Simulation summary

[DFT (PBE)] rhombohedral Mg4PdO6 (R-3c): static εr = 19.8
[DFT (PBEsol)] Sr2InTaO6 (I4/m): conduction-band effective mass = 0.58 m_e
[SevenNet-l3i5+D3(BJ) (machine-learned potential)] trigonal CdBr2 (P-3m1): volume = 29.1 Å^3/atom
[revPBE+D3(BJ)] monoclinic NaP2BiSe6 (P21), -0.5% isotropic strain within the (001) plane: hole effective mass mh* harmonically averaged over directions = 1.509 m_e
[PET-OMat-S (machine-learned potential)] trigonal TaFeAl10 (P312): elastic constant C44 = 74.97 GPa
[PET-OMat-S (machine-learned potential)] cubic In3GaP4 (P-43m), -2.4% axial strain in the [110] direction (remark: without LO-TO splitting): highest phonon wavenumber at q = 0 (without LO–TO splitting) = 325 1/cm
[DFT (PBE)] triclinic Li2BiPF12 (P-1): ΔHf = -2.44 eV per atom
[MACE-MPA-0 (machine-learned potential)] orthorhombic Sn3GeO8 (Cmmm): total-energy difference E − E(ordered Immm) = -4.345 meV per atom
[DFT (PBEsol)] orthorhombic WMo4C5 (Amm2): lattice constant a = 2.810 Å, unit-cell parameter b = 14.47 Å, unit-cell parameter c = 5.009 Å, density = 10.23 g/cc, average nearest-neighbor distance ⟨dNN⟩ = 2.180 Å, smallest first-neighbour distance of tungsten = 2.179 Å
[SevenNet-l3i5 (machine-learned potential)] monoclinic Fe2PtPdNi8 (Pm), -1.5% axial strain in the [001] direction: E_strain = 1.120 meV per atom, longitudinal stress in uniaxial tension (+) or compression (−) = -2.036 GPa
[DFT (PBE)] rhombohedral Al2PSb (R3m), at a pressure of 2 GPa: volume = 24.5 Å^3/atom
[r2SCAN meta-GGA] rhombohedral In5PAs4 (R3m) (remark: doubtful: the gap is so narrow that the bands may be inverted): hole effective mass mh* harmonically averaged over directions = 0.049 m_e
[DFT (PBEsol)] tetragonal perovskite SrRuO3 (I4/mcm), +1.5% isotropic strain within the (001) plane: magnetic moment per atom = 0.29 μB per atom; vs experimental value: unstrained SrRuO3 (orthorhombic distorted perovskite (GdFeO3 type), Pnma): saturation moment per atom 0.28 μB (high-field magnetization)
[PBE+U] NaMn2Ga3O8 (Pmna): volume = 11.2 Å^3/atom
[DFT (PBEsol)] orthorhombic GeSi15 (Amm2): maximum first-shell Si–neighbour separation r_max = 2.399 Å
[GW (G0W0 from LDA)] 3C-SiC (F-43m), +1% biaxial strain in the (001) plane: computed band gap = 2.08 eV; vs experimental value: unstrained SiC (beta, F-43m): band gap 2.4 eV
[DFT (PBE)] hexagonal WMoS2Se2 (P-6m2), -1% axial strain in the [1-100] direction: computed minimum direct band gap = 0.759 eV; vs experimental value: WMoS2Se2 (alloy, P63/mmc): optical gap 1.74 eV (nanostructure, UV-Vis absorbance)
[DFT (PBE)] PbTiO3 (Pm-3m), at 20 GPa: Hill-averaged Poisson ratio = 0.298, longitudinal wave speed cL in a polycrystal = 6.869 km/s, transverse acoustic velocity vT in polycrystalline form = 3.683 km/s, θD^el = 544.7 K; vs experimental value: PbTiO3 (phase not stated) at ambient pressure: Poisson's ratio 0.2 (approximate, ceramic with PbTiO3 main phase); PbTiO3 (P4mm) at ambient pressure: Debye temperature 337 K (polycrystal, calorimetric, specific heat)
[DFT (PBE)] norsethite BaMgC2O6 (R-3c): computed minimum direct band gap = 4.499 eV
[DFT-LDA] monoclinic Sn3PtTe8 (C2/m): density of states N(E) averaged over approximately EF ± 0.4 eV = 0.481 states/eV per atom
[DFT (PBE)] rhombohedral Ru4Ge3Si (R3): ΔHf = -0.34 eV per atom
[PET-OMat-S (machine-learned potential)] cubic Au3Cd (Fm-3m) (remark: without LO-TO splitting): highest phonon wavenumber at q = 0 (without LO–TO splitting) = 121 1/cm
[DFT-LDA] cubic LiZn (Pm-3m): bulk modulus = 46 GPa
[PBE+U] triclinic MgLa4V3O12 (P-1): volume = 12.5 Å^3/atom
[r2SCAN meta-GGA] hexagonal Mn3Co3AsSbP (P-6): density of states at the Fermi level = 0.468 states/eV per atom, DOS spin polarization near EF = 16.03 %, highest spin magnetic moment among all atomic sites = 3.436 μ_B
[PET-MAD-S 1.6 (machine-learned potential)] rhombohedral PbCdSeTe (R3m), -0.5% isotropic strain within the (0001) plane: E_strain = 0.373 meV per atom, average in-plane stress (tensile positive) = -0.400 GPa
[SevenNet-l3i5 (machine-learned potential)] CaCu5 (P6/mmm): volume = 15.1 Å^3/atom
[PBE+D3] orthorhombic Zn4Te2SSe (Amm2), at a pressure of 6 GPa: conduction-band effective mass = 0.14 m_e
[PET-MAD-S 1.6 (machine-learned potential)] tetragonal Li4SrSe2Cl2 (P4/mmm): elastic constant C44 = 5.52 GPa, Hill-averaged Poisson ratio = 0.327, longitudinal wave speed cL in a polycrystal = 3.901 km/s, transverse acoustic velocity vT in polycrystalline form = 1.979 km/s, θD^el = 228.9 K
[DFT (PBEsol)] monoclinic Sc4GaN5 (C2/m): ⟨d⟩ from the Ga site to its 6 NNs = 2.196 Å
[PET-OMat-S (machine-learned potential)] rhombohedral Sc3InN4 (R-3m): volume = 11.9 Å^3/atom
[SevenNet-l3i5 (machine-learned potential)] Co2PtPd (P4mm): elastic constant C44 = 97.10 GPa